Computed values

CsBeVS3 (Cmcm) | DFT (r2SCAN) | average volume per atom: 22.1 A^3/atom
SrCO3 (Cmcm, orthorhombic) | DFT (r2SCAN) | average volume per atom: 17.1 A^3/atom [experiment: SrCO3 (Pnma): volume 12.76 Å³/atom (diffraction)]
Cu2GaGe (P21/m, monoclinic) | DFT (r2SCAN) | average volume per atom: 15.5 A^3/atom
LaGaMoO6 (Pna21, orthorhombic) | DFT (r2SCAN) | average volume per atom: 12.2 A^3/atom
Sc3Ti2Co2Pd13 (P4/mmm, tetragonal) | DFT (r2SCAN) | average volume per atom: 15.0 A^3/atom
CoF2 (P-31m, trigonal) | r2SCAN+U | average volume per atom: 11.4 A^3/atom [experiment: CoF2 (P42/mnm): volume 11.68 Å³/atom (293 K, diffraction)]
C3Sb4 (P-3m1, trigonal) | r2SCAN+rVV10 | average volume per atom: 22.8 A^3/atom
Ca5Zr3Ge6SiTeO28 (Pm, monoclinic) | DFT (r2SCAN) | average volume per atom: 10.8 A^3/atom
SrLaCuN2 (P4/nmm, tetragonal) | DFT (r2SCAN) | average volume per atom: 17.8 A^3/atom
Au2InSn2Si3 (P-3m1, trigonal) | DFT (r2SCAN) | average volume per atom: 22.9 A^3/atom
FeIr (I41/amd) | DFT (r2SCAN) | average volume per atom: 13.2 A^3/atom
InSi (P-3m1, trigonal) | DFT (r2SCAN) | average volume per atom: 23.8 A^3/atom